zinc-blende ZnS (-3.6% biaxial strain in the (001) plane, other dimensions held) was studied in PET-OMat-S (machine-learned potential) (remark: without LO-TO splitting), where its top optical phonon equals 300 cm⁻¹. As measured, unstrained ZnS (F-43m) has a highest zone-centre phonon of 277 cm⁻¹ (Raman scattering at room temperature). GaBPSb (R3m) was studied in PET-OMAD-S (machine-learned potential) (remark: without LO-TO splitting), where its top optical phonon equals 681 cm⁻¹. Cu2NiIn (F-43m) was studied in DFT-PBE (remark: without LO-TO splitting), where its top optical phonon equals 202 cm⁻¹. Within SevenNet-l3i5 (machine-learned potential), Ca2BiNbO6 (Pmm2) (remark: without LO-TO splitting) is found to have a top optical phonon of 796 cm⁻¹. HfSiC₂ (P6₃mc) was studied in PET-OMAD-S (machine-learned potential) (remark: without LO-TO splitting), where its top optical phonon equals 800 cm⁻¹. Within DFT (LDA), SnCdSeTe (R3m) (remark: without LO-TO splitting) is found to have a top optical phonon of 134 cm⁻¹. SmMn₂Si₂ (I4/mmm) (-1% biaxial strain in the (001) plane) was studied in MACE-MPA-0 (machine-learned potential) (remark: without LO-TO splitting), where its top optical phonon equals 347 cm⁻¹. Within DFT-PBEsol, Al4PSb3 (P-4m2) (+3% shear strain between [001] and [110]) (remark: without LO-TO splitting) is found to have a top optical phonon of 376 cm⁻¹. Within SevenNet-l3i5 (machine-learned potential), Sc₂InGaS₆ (Cm) (remark: without LO-TO splitting) is found to have a top optical phonon of 386 cm⁻¹. Ge₃SSe₂ (Immm) was studied in PET-OMat-S (machine-learned potential) (remark: without LO-TO splitting), where its top optical phonon equals 171 cm⁻¹. SrTiO₃ (P4mm) (+0.8% biaxial strain in the (001) plane) was studied in DFT-PBEsol (remark: without LO-TO splitting), where its top optical phonon equals 538 cm⁻¹. Experiment gives unstrained SrTiO3 (cubic perovskite, Pm-3m) a highest zone-centre phonon of 546.1 cm⁻¹ (single crystal, 300 K, FTIR reflectivity). Within PET-OMat-S (machine-learned potential), CuAuAg₆In₄ (Cm) (remark: without LO-TO splitting) is found to have a top optical phonon of 153 cm⁻¹. Within DFT-PBEsol, Ge₃Si (P6₃mc) (-2.4% biaxial strain in the (0001) plane, other dimensions held) (remark: without LO-TO splitting) is found to have a top optical phonon of 420 cm⁻¹. YPtBi (F4̄3m) (-4.5% biaxial strain in the (111) plane, other dimensions held) was studied in DFT (LDA) (remark: without LO-TO splitting), where its top optical phonon equals 206 cm⁻¹. Within EAM (force field), L12 NiAu₃ (remark: without LO-TO splitting) is found to have a top optical phonon of 156 cm⁻¹. Within DFT-PBEsol, Sc₂O₃ (P6/mmm) (remark: without LO-TO splitting) is found to have a top optical phonon of 715 cm⁻¹. Experimentally, Sc2O3 (Ia-3) has a highest zone-centre phonon of 669 cm⁻¹ (powder, Raman). Ta₂WC₃ (P3̄m1) was studied in PET-OMat-S (machine-learned potential) (remark: without LO-TO splitting), where its top optical phonon equals 640 cm⁻¹. anatase (TiO₂) (-1% biaxial strain in the (110) plane) was studied in GFN1-xTB (tight binding) (remark: without LO-TO splitting), where its top optical phonon equals 555 cm⁻¹. In experiments on unstrained TiO2 (anatase, I41/amd), the highest zone-centre phonon is 639 cm⁻¹ (powder, Raman). Within PET-OMat-S (machine-learned potential), a freestanding sheet of Sb₂Te₃ (-0.8% uniaxial strain along a shortest lattice vector) (remark: without LO-TO splitting) is found to have a top optical phonon of 171 cm⁻¹. A freestanding sheet of Bi₂Se₂Te (-1% biaxial strain in its plane) was studied in DFT-PBE (remark: without LO-TO splitting), where its top optical phonon equals 169 cm⁻¹. Within r2SCAN+D4, InGaN2 (P-4m2) (-0.5% biaxial strain in the (001) plane) (remark: without LO-TO splitting) is found to have a top optical phonon of 643 cm⁻¹. Within r2SCAN+rVV10, 1T-TaSe₂ (P3̄m1) (-2% biaxial strain in the (0001) plane) (remark: without LO-TO splitting) is found to have a top optical phonon of 276 cm⁻¹. Within MACE-MPA-0 (machine-learned potential), MnCo₄ (R3̄m) (remark: without LO-TO splitting) is found to have a top optical phonon of 204 cm⁻¹. Ba₂ZrHfO₆ (Fm3̄m) (on the lattice of Ba2ZrTiO6) was studied in SevenNet-l3i5 (machine-learned potential) (remark: without LO-TO splitting), where its top optical phonon equals 865 cm⁻¹.